Simulation summary

Calculations on K₂O (111) (Fm-3m) on top of BeTe (110) (F-43m) with r²SCAN+rVV10 with HSE06 band edges yield a valence band lineup (K₂O measured from BeTe) of 1.21 eV and a conduction band lineup (K₂O measured from BeTe) of 2.05 eV.
With r²SCAN+rVV10, we obtain for Mo(110) on HfSiO4(100) (zircon structure) (remark: this method failed a lab check: a work of adhesion's change between two substrates) an interface separation energy of 1.26 J m-2, an effective work of adhesion min(W_sep, 2γ_metal) of 1.26 J m-2 and an equilibrium wetting angle θeq of 129 deg.
Calculations on a bilayer with ZrS₂ on top of PdSe₂ with r²SCAN+rVV10 with HSE06 band edges (remark: this method failed a lab check: barrier for holes) yield a valence band lineup (PdSe₂ measured from ZrS₂) of 0.913 eV.
Calculations on CsPbCl₃ (100) (Pm-3m) with a BaO (100) (Fm-3m) overlayer with r²SCAN+rVV10 yield a work of separation per unit area of 0.696 J m-2, a shortest interatomic distance across the interface of 2.52 Å and an interface dipole (ID) of -2.27 eV.
Calculations on KNbO3/Ba0.5Sr0.5Hf0.25Ti0.75O3 on KNbO3(001) with a dielectric-dependent hybrid + SOC yield a valence band lineup (KNbO₃ measured from Ba₀.₅Sr₀.₅Hf₀.₂₅Ti₀.₇₅O₃) of -0.0628 eV, a calculated band gap Eg of KNbO₃ of 2.89 eV and a calculated band gap Eg of Ba₀.₅Sr₀.₅Hf₀.₂₅Ti₀.₇₅O₃ of 3.50 eV.
Calculations on CaSe (100) (Fm-3m) with a CaO₂ (001) (I4/mmm) overlayer with r²SCAN+rVV10 yield a work of separation per unit area of 0.486 J m-2, a shortest interatomic distance across the interface of 2.39 Å and an interface dipole (ID) of -0.640 eV.
Calculations on HfTaC2 (R-3m) with r²SCAN yield a total magnetic moment per atom of 0.00 Bohr magnetons per atom.
With r²SCAN+rVV10, we obtain for La₂SiO₅ (010) (P2₁/c) with a Nb₃B₂ (100) (P4/mbm) overlayer a shortest interatomic distance across the interface of 2.12 Å and an interface dipole (ID) of 1.64 eV.
Calculations on the interface between Rh (001) and ZnGa₂O₄ (001) (spinel type) with r²SCAN+rVV10 (remark: this method failed a lab check: a work of adhesion's change between two substrates) yield an interface separation energy of 1.56 J m-2, an effective work of adhesion min(W_sep, 2γ_metal) of 1.56 J m-2 and an equilibrium wetting angle θeq of 120 deg.
With r²SCAN+rVV10 with HSE06 band edges, we obtain for Al₂O₃ (0001) (R-3c) contacted by TaO₂ (100) (P4₂/mnm) (remark: this method failed a lab check: a barrier's change between two metals on one substrate) an n-type Schottky barrier of 5.82 eV and a p-type Schottky barrier of 2.38 eV.
With HSE06 + SOC, we obtain for the AlₓGa₁₋ₓAs (x = 0.3125)–InₓGa₁₋ₓAs (x = 0.25) heterointerface on a (001) GaAs substrate a conduction band lineup (In₀.₂₅Ga₀.₇₅As measured from Al₀.₃₁₂₅Ga₀.₆₈₇₅As) of -0.487 eV, a valence band lineup (Al₀.₃₁₂₅Ga₀.₆₈₇₅As measured from In₀.₂₅Ga₀.₇₅As) of -0.281 eV, a calculated band gap Eg of Al₀.₃₁₂₅Ga₀.₆₈₇₅As of 1.72 eV and a calculated band gap Eg of In₀.₂₅Ga₀.₇₅As of 0.950 eV.
With r²SCAN+rVV10 with HSE06 band edges, we obtain for P63mc AlN(10-10) on Pna21 BeSiN2(010) a valence band lineup (AlN measured from BeSiN₂) of 0.0145 eV and a conduction band lineup (AlN measured from BeSiN₂) of -0.844 eV.
Calculations on a bilayer with ZrSSe on top of HfNI with r²SCAN+rVV10 yield a binding energy between the layers of 14.7 meV/Å², a d_interlayer of 3.60 Å and an interfacial dipole shift of 0.140 eV.
With r²SCAN+rVV10, we obtain for Pb2(SO4)F2 (C2/c) a formation energy of -1.96 eV per atom.
With r²SCAN+rVV10, we obtain for Cu₆Sn₅ (001) (C2/c) with an Er (10-10) (P6₃/mmc) overlayer a work of separation per unit area of 2.81 J m-2, a shortest interatomic distance across the interface of 2.62 Å and a Φ(Er) − Φ(Cu₆Sn₅) of -0.870 eV.
Calculations on the interface between Au (111) and LaOBr (001) (matlockite type) with r²SCAN+rVV10 (remark: this method failed a lab check: a work of adhesion's change between two substrates) yield an interface separation energy of 0.380 J m-2, an effective work of adhesion min(W_sep, 2γ_metal) of 0.383 J m-2 and an equilibrium wetting angle θeq of 133 deg.
Calculations on GaTe (20-1) (C2/m) with a MoP₂ (010) (Cmc2₁) overlayer with r²SCAN+rVV10 (remark: this method failed a lab check: work of separation) yield a work of separation per unit area of 0.252 J m-2.
Calculations on I4/mmm Sr2TiO4(001) on F-43m InP(100) with r²SCAN+rVV10 with HSE06 band edges yield a valence band lineup (Sr₂TiO₄ measured from InP) of -2.32 eV and a conduction band lineup (Sr₂TiO₄ measured from InP) of -0.166 eV.
With r²SCAN+rVV10, we obtain for HfGe₂ (010) (Cmcm) with a Cr₃C (011) (Pnma) overlayer a work of separation per unit area of 4.05 J m-2, a shortest interatomic distance across the interface of 2.20 Å and a Φ(Cr₃C) − Φ(HfGe₂) of 0.779 eV.
With r²SCAN with HSE06 band edges, we obtain for CuTl on top of amorphous HfO₂ (remark: a learned potential made the glass; doubtful) a p-type Schottky barrier of 3.92 eV.
With r²SCAN+rVV10, we obtain for P3121 Se(10-10) on Pnma BaI2(101) a work of separation per unit area of 0.250 J m-2, a shortest interatomic distance across the interface of 3.38 Å and an interface dipole (ID) of -0.282 eV.
Calculations on BaWO₄ (001) (I4₁/a) on top of AlInAs₂ (001) (P-4m2) [zincblende (100)] with r²SCAN+rVV10 with HSE06 band edges yield a valence band lineup (BaWO₄ measured from AlInAs₂) of -4.12 eV and a conduction band lineup (BaWO₄ measured from AlInAs₂) of 0.700 eV.
With r²SCAN, we obtain for weberite-type Y₃TaO₇ (C222₁, no. 20) a cell volume per atom of 13.3 Å³/atom. As measured, it has a volume of 13.17 Å³/atom (diffraction).
Calculations on the GaP₁₋ₓSbₓ (x = 0.75)–GaSb heterointerface on a (001) GaSb substrate with HSE06 + SOC yield a conduction band lineup (GaSb measured from GaP₀.₂₅Sb₀.₇₅) of 0.217 eV, a valence band lineup (GaP₀.₂₅Sb₀.₇₅ measured from GaSb) of -0.0266 eV, a calculated band gap Eg of GaP₀.₂₅Sb₀.₇₅ of 0.399 eV and a calculated band gap Eg of GaSb of 0.589 eV.
Calculations on Ia-3 Lu2O3(100) on Fd-3m Lu2Ti2O7(100) with r²SCAN+rVV10 with HSE06 band edges yield a valence band lineup (Lu₂O₃ measured from Lu₂Ti₂O₇) of -0.522 eV and a conduction band lineup (Lu₂O₃ measured from Lu₂Ti₂O₇) of 0.922 eV.
Calculations on GaAs (110) (F-43m) with a SrAgP (10-10) (P6₃/mmc) overlayer with r²SCAN+rVV10 yield a work of separation per unit area of 0.545 J m-2, a shortest interatomic distance across the interface of 2.45 Å and an interface dipole (ID) of -0.932 eV.
Calculations on the In₀.₃₇₅Al₀.₄₃₇₅Ga₀.₁₈₇₅As–In₀.₆₂₅Al₀.₃₇₅P₀.₆₈₇₅Sb₀.₃₁₂₅ heterointerface on a (001) InP substrate with HSE06 + SOC yield a conduction band lineup (In₀.₆₂₅Al₀.₃₇₅P₀.₆₈₇₅Sb₀.₃₁₂₅ measured from In₀.₃₇₅Al₀.₄₃₇₅Ga₀.₁₈₇₅As) of 0.271 eV, a valence band lineup (In₀.₃₇₅Al₀.₄₃₇₅Ga₀.₁₈₇₅As measured from In₀.₆₂₅Al₀.₃₇₅P₀.₆₈₇₅Sb₀.₃₁₂₅) of -0.232 eV, a calculated band gap Eg of In₀.₃₇₅Al₀.₄₃₇₅Ga₀.₁₈₇₅As of 1.28 eV and a calculated band gap Eg of In₀.₆₂₅Al₀.₃₇₅P₀.₆₈₇₅Sb₀.₃₁₂₅ of 1.32 eV.
Calculations on Al₂O₃ (01-12) (R-3c) with a KrF₂ (101) (I4/mmm) overlayer with r²SCAN+rVV10 yield a work of separation per unit area of 1.07 J m-2, a shortest interatomic distance across the interface of 1.69 Å and an interface dipole (ID) of 1.12 eV.
With r²SCAN with HSE06 band edges, we obtain for Nb₃Mn on top of amorphous Al₂O₃ (remark: a learned potential made the glass; doubtful) a p-type Schottky barrier of 4.71 eV.
Calculations on Pm-3m SmRh(110) on I41/amd CaCrO4(101) with r²SCAN+rVV10 yield a shortest interatomic distance across the interface of 2.10 Å and an interface dipole (ID) of -3.09 eV.
With r²SCAN, we obtain for RhSi (P2₁/c, no. 14) a formation energy of -0.82 eV per atom. Experimentally, RhSi (P213) has a formation enthalpy of -122.17 kJ/mol, or -0.63312 eV/atom.
With HSE06 + SOC, we obtain for In0.9375Ga0.0625As0.9375Sb0.0625/In0.3125Al0.1875Ga0.5As0.8125Sb0.1875 on InAs(001) a conduction band lineup (In₀.₃₁₂₅Al₀.₁₈₇₅Ga₀.₅As₀.₈₁₂₅Sb₀.₁₈₇₅ measured from In₀.₉₃₇₅Ga₀.₀₆₂₅As₀.₉₃₇₅Sb₀.₀₆₂₅) of 0.390 eV, a valence band lineup (In₀.₉₃₇₅Ga₀.₀₆₂₅As₀.₉₃₇₅Sb₀.₀₆₂₅ measured from In₀.₃₁₂₅Al₀.₁₈₇₅Ga₀.₅As₀.₈₁₂₅Sb₀.₁₈₇₅) of -0.141 eV, a calculated band gap Eg of In₀.₉₃₇₅Ga₀.₀₆₂₅As₀.₉₃₇₅Sb₀.₀₆₂₅ of 0.202 eV and a calculated band gap Eg of In₀.₃₁₂₅Al₀.₁₈₇₅Ga₀.₅As₀.₈₁₂₅Sb₀.₁₈₇₅ of 0.451 eV.